- monoclinic hafnium triselenide [P2$_{1}$/m], biaxially strained by -1.5% in the (001) plane: HSE06+D3(BJ) (remark: doubtful: the result may have an error that comes from the set-up or the analysis) calculated smallest direct gap 0.755 eV, average in-plane stress (σ$_{xx}$ + σ$_{yy}$)/2 (tensile > 0) -2.180 GPa
- TaIrGe [F-43m], -2% biaxial strain in the (110) plane: HISS calculated smallest direct gap 2.780 eV
- tetragonal tin diselenide [I$\bar{4}$2d]: HSE06 hybrid DFT calculated smallest direct gap 2.210 eV; vs experiment: SnSe2 (CdI2 type, P-3m1): smallest direct gap = 1.62 eV (single crystal, 300 K, forbidden direct transitions, optical absorption edge)
- orthorhombic LuScSe$_{2}$BrCl [Pmm2]: DD-RSH-CAM calculated smallest direct gap 3.410 eV
- rhombohedral B$_{7}$P$_{2}$As$_{3}$Sb$_{2}$ [R3m], biaxially strained by +3.6% in the (11$\bar{2}$0) plane: HSE06 hybrid DFT calculated smallest direct gap 1.680 eV, E$_{strained}$ − E$_{unstrained}$ 38.26 meV/atom, average in-plane stress (σ$_{xx}$ + σ$_{yy}$)/2 (tensile > 0) 11.24 GPa
- SrSc2O4 [Pnma]: RS-DDH calculated smallest direct gap 5.846 eV
- monoclinic In$_{2}$AlP$_{2}$N [Cm]: HSE06 hybrid DFT calculated smallest direct gap 0.911 eV
- SbP3O4F4 [P1], on the lattice of AsP3O4F4: DD-PBE0+SOC calculated smallest direct gap 6.318 eV
- tetragonal Rb$_{4}$Sr$_{4}$AsPBi$_{2}$ [I4mm]: DFT (PBEsol) calculated smallest direct gap 0.743 eV
- orthorhombic Ga$_{2}$SSe$_{2}$ [Imm2]: DFT (PBEsol) calculated smallest direct gap 1.311 eV
- rhombohedral barium zincate [R$\bar{3}$m], under 1 GPa: HSE06 hybrid DFT calculated smallest direct gap 4.652 eV
- trigonal YAsO$_{2}$S [P3m1]: RS-DDH calculated smallest direct gap 3.388 eV
- tetragonal GeSiC$_{2}$ [P$\bar{4}$m2]: DD-r2SCANH calculated smallest direct gap 2.911 eV
- monoclinic Sc$_{3}$BiSeTe$_{5}$ [Cm], +2% biaxial strain in (100), no Poisson relaxation: M05-2X calculated smallest direct gap 3.668 eV
- cubic Cs$_{2}$RbAsF$_{6}$ [Fm$\bar{3}$m]: DFT-LDA calculated smallest direct gap 4.461 eV
- monoclinic Ag$_{2}$In$_{2}$TeS$_{3}$ [C2], at the lattice parameters of Ag$_{2}$Ga$_{2}$TeS$_{3}$: HSE12s calculated smallest direct gap 1.611 eV
- tetragonal ScAl$_{5}$N$_{6}$ [P$\bar{4}$m2], biaxially strained by +0.8% in the (110) plane: HSE06 hybrid DFT calculated smallest direct gap 3.933 eV
- SnPb3Se3Te [R3m]: HSE06 hybrid DFT calculated smallest direct gap 1.501 eV
- rock-salt NaF [Fm-3m], -1.5% biaxial strain in the (111) plane: HSEsol calculated smallest direct gap 8.635 eV; vs experiment: unstrained NaF (Fm-3m): optical gap = 10.71 eV
- CuPt-ordered InGaP$_{2}$: PBEsol+D3(BJ) calculated smallest direct gap 0.675 eV; vs experiment: band gap = 1.85 eV (CuPt-ordered, 298 K, ordered alloy, smallest gap observed)
- tetragonal barium disulfide [I4/mcm]: HSE06 hybrid DFT calculated smallest direct gap 2.657 eV
- rhombohedral CdMg$_{3}$O$_{4}$ [R$\bar{3}$m]: PBEsol0 calculated smallest direct gap 4.664 eV
- trigonal TiSn$_{2}$O$_{6}$ [P$\bar{3}$1m], at the lattice parameters of ZrSn$_{2}$O$_{6}$: DD-RSH-CAM calculated smallest direct gap 4.829 eV
- tetragonal Ag$_{2}$ZnGeTe$_{4}$ [I$\bar{4}$]: DSH calculated smallest direct gap 0.964 eV